Calculated properties

Mg2N2Zn in I4/mmm, at 8 GPa
functional: PBEsol
volume per atom: 11.2 Å³/atom

CuNiSb2 in P-3m1
functional: PET-OMAD-S (machine-learned potential)
bulk modulus K: 96 GPa

Ca2PdNiZn in Imm2, at 10 GPa
functional: r2SCAN+rVV10
volume per atom: 17.7 Å³/atom

Hg4SeTe4Zn in R3m
functional: Stillinger-Weber (force field)
elastic constant C44: 13.77 GPa
Poisson's ratio (Voigt–Reuss–Hill average): 0.344
speed of sound (longitudinal, polycrystalline): 2.969 km/s
transverse wave speed cT in a polycrystalline solid: 1.448 km/s
elastic-constant Debye temperature TD: 153.4 K

dizirconium carbide in P-31m
functional: PBEsol
volume per atom: 16.5 Å³/atom

C3Ti2Zr in Immm
functional: r2SCAN
DOS within ~0.2 eV of EF: 0.134 states/eV per atom
intraband plasma frequency ωp (isotropic average): 3.479 eV
direction-averaged resistivity scaling figure of merit (ρ0λ): 26.53 10⁻¹⁶ Ω m²

2H-silicon carbide, +2.4% uniaxial strain along [1-100], other dimensions held
functional: GFN1-xTB (tight binding)
E_strain: 7.813 meV per atom
uniaxial tensile stress (negative in compression): 9.081 GPa

Pd3Se2 in R32
functional: MACE-MPA-0 (machine-learned potential)
volume per atom: 19.4 Å³/atom

AuC2K in P42/mmc, -2.4% biaxial strain in the (001) plane
functional: PBEsol
volume per atom: 23.6 Å³/atom

indium monotelluride in R3m, -4.5% biaxial strain in the (0001) plane
functional: HSE06+D3(BJ)
calculated lowest direct bandgap: 1.918 eV
E_strain: 32.76 meV per atom
avg. in-plane stress (+ = tension): -3.755 GPa
experimental value: unstrained InTe (I4/mcm): band gap = 0.22 eV (polycrystal, optical absorption)

CoCuSn2 in I-4m2
functional: HSE06
remark: doubtful: the run may have ended in a false, metastable or unconverged electronic or spin state
DOS within ~0.2 eV of EF: 0.308 states/eV per atom
DOS spin polarization near EF: -5.55 %
maximum site-projected spin moment: 2.019 Bohr magnetons

scandium niobate in C2/m, +0.8% biaxial strain in the (001) plane
functional: HSE06
remark: without LO-TO splitting
highest-frequency Γ mode without LO–TO splitting: 883 1/cm

AgAlO8Se2 in C2/m
functional: SevenNet-0 (machine-learned potential)
volume per atom: 14.2 Å³/atom

F6NiPt in R-3, -1.5% biaxial strain in the (10-10) plane
functional: PBEsol+DMFT
maximum dynamically screened moment of a d shell in the paramagnetic state: 1.915 Bohr magnetons
maximum instantaneous local moment of a d shell: 1.940 Bohr magnetons

CaMgS2 in P4/mmm, +3.6% biaxial strain in the (001) plane
functional: LDA
calculated lowest direct bandgap: 2.019 eV

Ti3W2Zn in Cmmm
functional: SG4
DOS within ~0.2 eV of EF: 0.993 states/eV per atom

Mg4AgAl in I422
functional: PET-OMAD-S (machine-learned potential)
bulk modulus K: 50 GPa

Ba2CaSe3 in P-3m1
functional: LC-ωPBE
calculated lowest direct bandgap: 8.219 eV

HfPt3S3Se5 in Pm
functional: HISS
calculated lowest direct bandgap: 1.423 eV

chalcopyrite copper aluminum telluride
functional: r2SCAN
calculated band gap: 1.67 eV
experimental value: band gap = 2.06 eV

ScI3 in R-3, -1.5% biaxial strain in the (0001) plane
functional: r2SCAN+D3(BJ)
remark: without LO-TO splitting
highest-frequency Γ mode without LO–TO splitting: 262 1/cm

AgSn2 in Fm-3m
functional: PET-OMat-S (machine-learned potential)
heat of formation: 0.03 eV per atom

ZnAlPSe in R3m
functional: r2SCAN
heat of formation: -0.79 eV per atom

chalcopyrite lithium indium sulfide in I-42d
functional: PBEsol
elastic constant C13: 35.30 GPa
elastic constant C33: 57.43 GPa
elastic constant C44: 25.12 GPa
Poisson's ratio (Voigt–Reuss–Hill average): 0.320
speed of sound (longitudinal, polycrystalline): 4.208 km/s
transverse wave speed cT in a polycrystalline solid: 2.164 km/s